Simulation summary

DFT-PBEsol gives the (100) monoclinic Ru2GaP surface (P2_1, monoclinic) (4.7-Å-thick slab) an electron affinity of 4.70 eV. vdW-DF-C09 predicts that an atomically thin sheet of monoclinic ordered MoTe1.5S0.5 (Cm, monoclinic) (number of layers: 2) (remark: doubtful) has an electron affinity of 4.68 eV. HSEsol gives monoclinic ordered W0.5Mo0.5O2 (Cm, monoclinic) a theoretical Eg of 1.42 eV. PBE+D3(BJ) predicts that Zn substituting for Ga in beta-gallium selenide (1 out of 16) (remark: doubtful: the moment doesn't fit the electron count, so bands are partly filled on this k-mesh) has a theoretical widest band gap in the vicinity of the Fermi level of 0.526 eV and a theoretical energy gap between occupied and unoccupied states of 0.000 eV. In the lab, undoped GaSe (P63/mmc) shows a band gap of 2.0 eV. DFT-PBEsol predicts that N substituting for O (site 2 of 6) in Hf3ZrO8 (Pmm2) (12.5% N) (remark: doubtful: the moment doesn't fit the electron count, so bands are partly filled on this k-mesh) has a M_tot per cell of 0.625 μ_B and a highest spin magnetic moment among all atomic sites of 0.315 μ_B. DFT (LDA) predicts that Sn substituting for Ga in hexagonal ordered In0.5Ga0.5Se (P6_3mc, hexagonal) (-1.5% biaxial strain in the (0001) plane, 1/8 doping) (remark: doubtful: it includes the strain energy of another functional's geometry) has a ΔE_sub of 1.27 eV. LDA (VWN) gives a (111) film of RuGe2 (about 14 Å thick, with Ag for the outermost Ge) a D(E) averaged from about 0.2 eV below to about 0.2 eV above EF of 0.451 states/eV per atom. rSCAN gives monoclinic Zr2GeSi3N8 (C2/m, monoclinic) (remark: doubtful: it includes the strain energy of another functional's geometry) a ΔH_mix relative to Ge3Si3N8 (R-3m) and Zr3Si3N8 (R-3m) of 70.35 meV per atom. vdW-DF-cx predicts that the (0001) hexagonal ScSn3 surface (P6_3/mmc, hexagonal) (8.4-Å-thick slab) has an E_vac − EF of 3.98 eV. vdW-DF predicts that the (11-20) surface of GaAlN2 (P3m1) (6.3 Å film) has an ionization potential (IP) of 5.89 eV. DFT (r2SCAN) gives a neutral Te-on-Se antisite (next to 3 Cd and 1 Zn) in Cd3ZnSe2Te2 (P3m1) (32-atom cell, from the pure elements) a defect formation enthalpy ΔHf of 0.54 eV. DFT-PBE predicts that rhombohedral Li3NbTe3S (R3m, rhombohedral) has an E_f of -0.86 eV atom⁻¹. DFT (LDA) gives a sheet of Sb2Se3 (Pnma) (2 layers) an ionization potential (IP) of 5.05 eV. In the lab, Sb2Se3 (orthorhombic, Pbnm setting, Pnma) shows an ionisation energy of 5.13 eV ((100) face, XPS valence band edge and secondary electron cut-off). hybrid DFT (HSE06) gives the (110) surface of zinc-blende SiGe (F-43m) (15.8 Å film, hydrogen-capped) a theoretical Eg of 1.53 eV. As measured, Si0.5Ge0.5 (alloy, amorphous) has an optical gap of 1.43 eV (film, hydrogenated a-Si,Ge:H, about 50 at.% Ge, magnetron sputtered, Tauc plot). DFT-PBEsol gives a sheet of SrBiTe2F a unit-cell edge length a of 4.287 angstrom. DFT-PBEsol gives orthorhombic CsRbCu2O4 (Amm2, orthorhombic) a cell volume per atom of 20.5 A^3/atom.